Calculated properties

- tin (Sn) (#227), at a pressure of 8 GPa: GFN1-xTB (tight binding) shear modulus (Hill average) 16.07 GPa, Young's modulus (Hill average) 45.55 GPa, elastic constant C11 102.8 GPa, elastic constant C12 85.95 GPa, elastic constant C44 24.71 GPa [observed: Sn (Fd-3m) at ambient pressure: C11 = 69 GPa (inelastic neutron scattering); Sn (I41/amd) at ambient pressure: shear modulus = 18.4 GPa (cast); Sn (gray tin, Fd-3m) at ambient pressure: C12 = 29.3 GPa (300 K), C44 = 36.2 GPa; Sn (β, I41/amd) at ambient pressure: Young's modulus = 50 GPa (298 K)]
- PdNi₆Al (#123), +1.6% biaxial strain parallel to (001): PET-OMat-S (machine-learned potential) volume 11.7 Å³ per atom